Computed values

compound, space group, case, method, remark, result, experiment
AlScZnO₄, R3m, -, MACE-MPA-0+D3(BJ) (machine-learned potential), -, bulk modulus 156 GPa, -
LiBiO₃ (lithium bismuthate), R3̄c, -, GGA-PBEsol, doubtful, mean electronic relative permittivity 6.870; long-wavelength refractive index (mean over directions) 2.621, -
TiTaN, P4/nmm, -, GGA-PBE, -, volume 12.7 Å³/atom, -
In₃ScFe₂S₈, R3̄m, "+1.5% biaxial strain in the (0001) plane, other dimensions held", GGA-PBE, -, mean distance to the nearest neighbour 2.443 Å; shortest distance from S to its first shell of neighbours 2.344 Å; longest distance from S to its first shell of neighbours 2.687 Å, -
NiCoFe₂, P4mm, -, MACE-MPA-0 (machine-learned potential), -, formation energy 0.01 eV/atom, -
AlGaInP₃, P3m1, -, PET-OMAD-S (machine-learned potential), -, lowest optical phonon at the zone centre (negative if imaginary) 53.79 cm⁻¹, -
Sr3ZrTi2O9, P-3m1, +1.5% uniaxial strain along [0001], rigid-ion Morse (force field), -, "energy relative to the unstrained cell 2.265 meV/atom; uniaxial stress, positive in tension 3.774 GPa", -
AgAuO, Cmme, +2.4% uniaxial strain along [100], PET-OMAD-S (machine-learned potential), -, volume 17.1 Å³/atom, -
Ga₃InO₆, Cm, -, HSE06@PBE, -, calculated smallest direct gap 3.649 eV, "In0.5Ga1.5O3 (alloy, monoclinic beta-Ga2O3 type (dominant), C2/m): band gap = 4.55 eV (film)"
GeHf2N4, P21/m, -, GGA-PBE, -, volume 14.9 Å³/atom, -
Ge₄N₄OS, Cm, "+2% uniaxial strain along [010], other dimensions held", PBE+D3, doubtful, hole mass (harmonic mean over directions) 2.067 m_e, -
GaCsS₂-mC16, -, +1% uniaxial strain along [010], GGA-PBE, -, calculated smallest direct gap 2.995 eV, -
V2O5, Pmmn, -1% uniaxial strain along [100], LDA, -, lattice constant a 3.491 Å; lattice constant b 11.69 Å; lattice constant c 3.973 Å; density 3.726 g/cm³; mean distance to the nearest neighbour 1.687 Å; shortest distance from O to its first shell of neighbours 1.592 Å, "V2O5 (alpha, orthorhombic layered, Pmmn): a = 11.512, b = 4.371, c = 3.564 Å (Pmnm setting, X-ray diffraction, on the paper's own axes); unstrained V2O5 (Pmmn): density = 3.36 g/cm³ (293 K)"
Nb₃ZrSi₄, Pm, at 2 GPa, r²SCAN, -, density of states within about 0.2 eV of the Fermi level 0.478 states/eV per atom, -
Sn₃Hg₃Ni₄, P2/m, -, PET-OMat-S (machine-learned potential), without LO-TO splitting, highest zone-center phonon 204 cm-1, -
HgCd₂S₂Se, P3m1, -, PBE+D3(BJ), -, calculated smallest direct gap 0.171 eV, -